Calculated properties

r2SCAN-L gives ThSi2-type YSi2 (+2.4% (001) biaxial strain) a volume per atom of 19.2 Å^3/atom. Experiment gives unstrained YSi2 (P6/mmm) a volume of 17.71 Å³/atom (diffraction).